| Crystal | Space group | System | measured | Method | Remark | Result |
|---|---|---|---|---|---|---|
| SrAs2O6 | P-31m | - | - | r2SCAN meta-GGA | - | static permittivity 9.6 |
| BiTeSe | C2/m | holes | - | r2SCAN + spin-orbit coupling | The undoped crystal's own electrons and holes change the coefficient by 10 μV/K or more up to 10¹⁹ per cm³ at 600 K and up to 10²⁰ at 900 K, and the second set's often at heavier doping and lower temperature too. Those values hang on the gap, and on giving electrons and holes the same relaxation time. r2SCAN usually makes a gap too narrow. HSE06 gives these bands a gap of 0.33 eV | highest power factor over relaxation time (300 K) 16 ×10¹⁰ W/(m K² s); highest power factor over relaxation time (600 K) 43 ×10¹⁰ W/(m K² s); highest power factor over relaxation time (900 K) 63 ×10¹⁰ W/(m K² s) |
| CaRu2O6 | Pnma | - | - | r2SCAN meta-GGA | without LO-TO splitting | top optical phonon 758 cm-1 |
| CaCuMg30O32 | P4/mmm | for T = 600 K | - | r2SCAN meta-GGA | - | lattice thermal conductivity within one 100 nm grain (a) 7.2 W/(m K); lattice thermal conductivity within one 100 nm grain (b) 7.2 W/(m K); lattice thermal conductivity within one 100 nm grain (c) 7.9 W/(m K) |
| cubic Ca2Sn | Fm-3m | - | - | HSE06 + spin-orbit coupling | - | undoped conductivity over relaxation time (600 K) 0.0021 ×10¹⁸ per Ω m s; undoped conductivity over relaxation time (900 K) 0.080 ×10¹⁸ per Ω m s |
| CuSn2As3 | Cc | electrons | - | r2SCAN + spin-orbit coupling | The undoped crystal's own electrons and holes change the coefficient by 10 μV/K or more up to 10¹⁹ per cm³ at 300 K, up to 10²⁰ at 600 K and up to 10²⁰ at 900 K, and the second set's often at heavier doping and lower temperature too. Those values hang on the overlap, and on giving electrons and holes the same relaxation time. r2SCAN can close a real gap | highest power factor over relaxation time (300 K) 14 ×10¹⁰ W/(m K² s); highest power factor over relaxation time (600 K) 33 ×10¹⁰ W/(m K² s); highest power factor over relaxation time (900 K) 56 ×10¹⁰ W/(m K² s) |
| GeSbTe3 | R-3 | at 300 K | - | r2SCAN+rVV10 | - | lattice thermal conductivity 1.7 W/(m K); isotopically pure lattice thermal conductivity 1.8 W/(m K); lattice thermal conductivity in 100 nm grains 1.2 W/(m K); lattice thermal diffusivity 1.4 mm²/s; isochoric heat capacity 1.23 MJ/(m³ K); heat capacity weighted anharmonic linewidth percent of frequency 2.0 |
| Tl2Nb3Br9 | C2/m | for T = 600 K | - | r2SCAN+rVV10 | - | lattice thermal conductivity (a) 0.29 W/(m K); lattice thermal conductivity (b) 0.22 W/(m K); lattice thermal conductivity (c) 0.26 W/(m K) |
| TiSnS3 | Pnma | for T = 300 K | - | r2SCAN+rVV10 | - | median free path (heat carriers) 13 nm; median speed (heat carriers) 1.9 km/s; median lifetime (heat carriers) 6.1 ps |
| CsSmS2 | R-3m | - | - | r2SCAN+rVV10 | - | mean phonon frequency (Cs) 64 cm-1; mean phonon frequency (Sm) 109 cm-1; mean phonon frequency (S) 211 cm-1 |
| stannite Cu2ZnSiTe4 | - | electrons in the conduction band | - | HSE06 + spin-orbit coupling | - | Seebeck coefficient at 900 K (doping 1e+18 per cm³) -501 μV/K; Seebeck coefficient at 900 K (doping 1e+19 per cm³) -344 μV/K; Seebeck coefficient at 900 K (doping 1e+20 per cm³) -169 μV/K; Seebeck coefficient at 900 K (doping 1e+21 per cm³) -77 μV/K |
| InS | R-3m | - | InS (Pnnm): highest zone-centre phonon = 317.6 cm⁻¹ (single crystal, 300 K, Raman scattering) | r2SCAN+rVV10 | without LO-TO splitting | top optical phonon 296 cm-1 |
| Ni(SCN)2 | C2/m | - | - | r2SCAN+rVV10 | - | mean on site force constant (Ni) 150 N/m; mean on site force constant (C) 774 N/m; mean on site force constant (N) 663 N/m; mean on site force constant (S) 231 N/m |
| Sr5Nb4O15 | P-3c1 | - | - | r2SCAN meta-GGA | - | highest mode slope 5.2 cm-1/GPa; highest mode Gruneisen parameter 0.80; least Gruneisen parameter of modes from 50 cm-1 0.2; bulk modulus 130 GPa |
| Ba2La2CoTe2O12 | R-3 | - | - | r2SCAN+U | - | rms displacement at 298 K (Te, c) 0.063 Å; rms displacement at 298 K (Te, perpendicular to c) 0.056 Å; rms displacement at 298 K (O, c) 0.096 Å; rms displacement at 298 K (O, perpendicular to c) 0.090 Å |
| AgCuAl2Te4 | I-42m | - | - | r2SCAN+rVV10 | - | mean phonon frequency (Ag) 87 cm-1; mean phonon frequency (Cu) 127 cm-1; mean phonon frequency (Al) 272 cm-1; mean phonon frequency (Te) 113 cm-1 |